DFT results

When Ga5Sc3N8 in P3m1 is calculated with PET-OMat-S (machine-learned potential), the lowest zone-centre optic mode frequency (negative when imaginary) is 45.82 cm⁻¹.
We ran GFN1-xTB (tight binding) on SnSi₄CGe₄ in R3m (at a pressure of 1 GPa) and found that its calculated bandgap is 0.0 eV.
When MgSiO3 in Pbcn (-2.4% biaxial strain in the (001) plane) is calculated with rigid-ion Morse (force field), the elastic strain energy is 8.548 meV/atom and the mean in-plane stress σ∥ (positive = tensile) is -5.438 GPa.
We ran HSE06 on ScInAl2O6 in Cm and found that its calculated Eg^dir is 5.323 eV.
We ran MACE-MPA-0 (machine-learned potential) on LuAg in Pm3̄m and found that its longitudinal sound speed in the polycrystalline material is 3.493 km s⁻¹, its polycrystalline transverse sound velocity is 1.915 km s⁻¹ and its θD^el is 224.4 K.
When NbTiCoSi₂ in I4̄m2 is calculated with PET-OMat-S (machine-learned potential), the bulk modulus is 170 GPa.
When alpha-NiS is calculated with CHGNet 0.3.0 (machine-learned potential), the cell volume per atom is 13 Å^3/atom. In experiments on it, the volume is 13.71 Å³/atom (300 K, diffraction).
We ran GGA-PBE on ScCu₂GaO₄ in P3̄m1 (remark: doubtful) and found that its orientationally averaged effective hole mass (harmonic average) is 1.143 m_0.
We ran MACE-MPA-0 (machine-learned potential) on K₆ZnS₄ in P6₃mc (+0.75% strain applied along the [112̄0] axis) and found that its cell volume per atom is 30 Å^3/atom.
We ran PET-OMat-S (machine-learned potential) on ZnRuP₂ in R3m and found that its cell volume per atom is 19 Å^3/atom.
We ran GGA-PBE on BeZn₂ in Amm2 ((100) biaxial strain, ε = -0.5%) and found that its cell volume per atom is 13 Å^3/atom.
We ran vdW-DF on PbZrO₃ in Amm2 and found that its orientationally averaged effective hole mass (harmonic average) is 0.646 m_0.